Co5Pd4Ni [P3m1] by PBEsol (remark: doubtful) -> density of states N(E) averaged over approximately EF ± 0.2 eV 0.994 states/eV per atom, spin polarization ratio near the Fermi energy -67.29 %
Ni6VGe6 [P6/mmm, no. 191] by MACE-MPA-0 (machine-learned potential) -> bulk modulus K 149 GPa
Zn3Ge [Pmmn, no. 59], using the Cu3Ge cell parameters by r2SCAN -> mean nearest-neighbour (NN) spacing 2.538 Å, average Zn-site bond length (12 nearest neighbors) 2.595 Å
MnBeS2 [I-42d, no. 122], at 1.5 GPa by HSE06 (remark: doubtful) -> hole conductivity effective mass (directional harmonic mean) 0.760 m_e
Mo3Cr2 [P4/mmm] by PET-OMat-S (machine-learned potential) -> bulk modulus K 235 GPa
Fe2CuSi [Fm-3m, no. 225] by LDA -> magnetic moment 0.54 μB per atom
rocksalt USb by HSE06 -> volume 32.5 Å3/atom; vs experiment: volume = 29.85 Å³/atom (diffraction)
Nb5Si3 [I4/mcm, no. 140], at 4 GPa by HSE06 -> calculated energy gap 0.00 eV; vs experiment: Nb5Si3 (I4/mcm) at ambient pressure: band gap = 0 eV (metallic, no gap)
Cu4Pd [Immm, no. 71] by AM05 (remark: doubtful: it includes the strain energy of another functional's geometry) -> formation energy per atom -0.05 eV/atom
TiMg2O4 [Imma, no. 74], at 16 GPa by HSE06 -> calculated Eg (direct) 5.258 eV
In3GaS4Te2 [Cm], at 1.5 GPa by PBEsol -> volume 26.8 Å3/atom
Au2Ni5FeN2 [I4/mmm, no. 139] by LDA -> density of states N(E) averaged over approximately EF ± 0.2 eV 0.843 states/eV per atom, spin polarization ratio near the Fermi energy -28.87 %, maximum spin magnetic moment on a single atom 2.581 Bohr magnetons
SrSc2HfO6 [R-3] by MACE-MPA-0+D3(BJ) (machine-learned potential) -> elastic stiffness coefficient c44 55.98 GPa, Poisson's ratio (Voigt–Reuss–Hill average) 0.276, polycrystalline P-wave velocity 6.462 km/s, transverse sound velocity vt of the polycrystalline aggregate 3.594 km/s, Debye temperature derived from elastic moduli 493.1 K
MgNi2Te3 [P6322], +1.6% biaxial strain in the (0001) plane by HISS -> density of states N(E) averaged over approximately EF ± 0.4 eV 0.387 states/eV per atom, E_strain 3.786 meV atom⁻¹, avg. in-plane stress (+ = tension) 1.901 GPa
Ag2ScAlS2Te2 [C2], on the lattice of Ag2AlGaS2Te2 by r2SCAN -> calculated Eg (direct) 1.766 eV
Sc2Si4O11 [P-1, no. 2], at 6 GPa by r²SCAN+D3(BJ) -> volume 12.9 Å3/atom